Computed values

Compound & Symmetry & System & lab value & Method & Remark & Result \\
\hline
Tl$_6$SBr$_4$ & No. 128 & - & - & r2SCANh & - & calculated widest DOS gap near the Fermi level E$_F$ 2.488 eV; calculated ε(lowest unoccupied) − ε(highest occupied) 2.488 eV \\
Cs2LaLuS4 & P-3m1 & neutral O interstitial, 32-atom cell & - & RS-DDH & - & calculated widest DOS gap near the Fermi level E$_F$ 3.679 eV; calculated ε(lowest unoccupied) − ε(highest occupied) 3.679 eV \\
Lu$_2$C$_3$N$_6$ & No. 167 & - & - & hybrid DFT (HSE06) & - & calculated widest DOS gap near the Fermi level E$_F$ 5.431 eV; calculated ε(lowest unoccupied) − ε(highest occupied) 5.431 eV \\
LiN3 & R-3m & O substituting for N (1-fold site), 1 in 24 & - & hybrid DFT (HSE06) & doubtful: the cell's symmetry or starting geometry may have kept it from a lower structure & calculated widest DOS gap near the Fermi level E$_F$ 3.160 eV; calculated ε(lowest unoccupied) − ε(highest occupied) 0.980 eV; largest atomic spin magnetic moment 0.376 μB \\
Sc$_2$Te$_3$ & No. 71 & neutral V$_\text{Sc}$ center, simulation box of 45 atoms & - & hybrid DFT (HSE06) & doubtful & calculated widest DOS gap near the Fermi level E$_F$ 0.243 eV; calculated ε(lowest unoccupied) − ε(highest occupied) 0.000 eV \\
Ca$_2$ZrO$_4$ & No. 55 & H$_\text{O}$ center (5-fold site), sublattice concentration 1/16 & - & hybrid DFT (HSE06) & - & calculated widest DOS gap near the Fermi level E$_F$ 4.270 eV; calculated ε(lowest unoccupied) − ε(highest occupied) 0.922 eV; net μ$_{spin}$ per cell 1 μB; largest atomic spin magnetic moment 0.232 μB \\
Ba$_4$NiSbO$_8$ & No. 65 & - & - & DFT (PBEsol) & doubtful: the moment doesn't fit the electron count, so bands are partly filled on this k-mesh & calculated widest DOS gap near the Fermi level E$_F$ 1.276 eV; calculated ε(lowest unoccupied) − ε(highest occupied) 0.000 eV \\
Mn2HfWO8 & Cmmm & - & - & hybrid DFT (HSE06) & not the ground state & calculated widest DOS gap near the Fermi level E$_F$ 2.133 eV; calculated ε(lowest unoccupied) − ε(highest occupied) 2.133 eV; largest atomic spin magnetic moment 3.508 μB \\
cubic ZnTe & - & - & band gap 2.3 eV (bulk) & r2SCAN+D4 & - & calculated widest DOS gap near the Fermi level E$_F$ 1.855 eV; calculated ε(lowest unoccupied) − ε(highest occupied) 1.855 eV \\
4H-SiC & - & - & band gap 3.26 eV (4H, below 5 K) & TASK & - & calculated widest DOS gap near the Fermi level E$_F$ 2.950 eV; calculated ε(lowest unoccupied) − ε(highest occupied) 2.950 eV \\
CaPb$_2$Br$_6$ & - & Se$_\text{Br}$ center (next to 3 Pb) in a sheet, sublattice concentration 1/18 & - & hybrid DFT (HSE06) & - & calculated widest DOS gap near the Fermi level E$_F$ 2.544 eV; calculated ε(lowest unoccupied) − ε(highest occupied) 1.098 eV; net μ$_{spin}$ per cell 1 μB; largest atomic spin magnetic moment 0.509 μB \\
Ba$_2$TiO$_4$ & No. 14 & Hf$_\text{Ti}$ center, sublattice concentration 1/4 & - & DD-PBE0 & - & calculated widest DOS gap near the Fermi level E$_F$ 6.568 eV; calculated ε(lowest unoccupied) − ε(highest occupied) 6.568 eV \\
NaNbO$_3$ (phase Q) & - & neutral V$_\text{O}$ center (site 1 of 4), simulation box of 40 atoms & undoped NaNbO3 (orthorhombic perovskite, Pmc21): band gap 3.52 eV (powder, UV-vis diffuse reflectance) & hybrid DFT (HSE06) & doubtful: a label or description may not fit the structure that was computed & calculated widest DOS gap near the Fermi level E$_F$ 3.399 eV \\
Nb$_2$O$_5$ & No. 2 & - & Nb2O5 (amorphous): band gap 3.4 eV & r2SCAN+D3(BJ) & - & calculated widest DOS gap near the Fermi level E$_F$ 2.731 eV; calculated ε(lowest unoccupied) − ε(highest occupied) 2.731 eV \\
Cs3Ag3P2 & R-3m & neutral H interstitial, 32-atom cell & - & DFT (r2SCAN) & - & calculated widest DOS gap near the Fermi level E$_F$ 1.644 eV; calculated ε(lowest unoccupied) − ε(highest occupied) 0.000 eV \\
Hg4SSe2Te & P1 & neutral Se vacancy (site 1 of 2), 32-atom cell & - & DFT (r2SCAN) & - & calculated widest DOS gap near the Fermi level E$_F$ 0.358 eV; calculated ε(lowest unoccupied) − ε(highest occupied) 0.358 eV \\
ZrRb2Br6 & I4/m & Rb-site K, on 1 of 8 sublattice sites & - & CAM-B3LYP & - & calculated widest DOS gap near the Fermi level E$_F$ 6.897 eV; calculated ε(lowest unoccupied) − ε(highest occupied) 6.897 eV \\
Hf$_3$ZrS$_2$Se$_6$ & - & neutral V$_\text{Se}$ center (site 6 of 6) in a sheet, simulation box of 36 atoms & - & SCAN+rVV10 & - & calculated widest DOS gap near the Fermi level E$_F$ 1.342 eV; calculated ε(lowest unoccupied) − ε(highest occupied) 0.000 eV \\
Mg$_2$ZrO$_4$ & No. 141 & F$_\text{O}$ center, sublattice concentration 1/16 & - & hybrid DFT (HSE06) & - & calculated widest DOS gap near the Fermi level E$_F$ 3.846 eV; calculated ε(lowest unoccupied) − ε(highest occupied) 1.648 eV; net μ$_{spin}$ per cell 1 μB; largest atomic spin magnetic moment 0.224 μB \\
TiGe$_3$O$_8$ & No. 10 & neutral V$_\text{O}$ center (site 3 of 4), simulation box of 48 atoms & - & r2SCANh & - & calculated widest DOS gap near the Fermi level E$_F$ 1.783 eV; calculated ε(lowest unoccupied) − ε(highest occupied) 1.783 eV \\
Rb2SrCdAs2 & P-4m2 & Li substituting for Cd, 1 in 4 & - & SOGGA & - & calculated widest DOS gap near the Fermi level E$_F$ 0.529 eV; calculated ε(lowest unoccupied) − ε(highest occupied) 0.000 eV \\
Cu$_2$InGaSe$_2$Te$_2$ & No. 5 & - & - & hybrid DFT (HSE06) & - & calculated widest DOS gap near the Fermi level E$_F$ 1.041 eV; calculated ε(lowest unoccupied) − ε(highest occupied) 1.041 eV \\
Ba2HgPSb & P-1 & - & - & M05 & - & calculated widest DOS gap near the Fermi level E$_F$ 1.773 eV; calculated ε(lowest unoccupied) − ε(highest occupied) 1.773 eV \\
In$_3$Ga$_3$PSb$_5$ & No. 8 & neutral P$_\text{Sb}$ center (site 4 of 5), simulation box of 36 atoms & - & HISS+SOC & - & calculated widest DOS gap near the Fermi level E$_F$ 0.664 eV; calculated ε(lowest unoccupied) − ε(highest occupied) 0.664 eV \\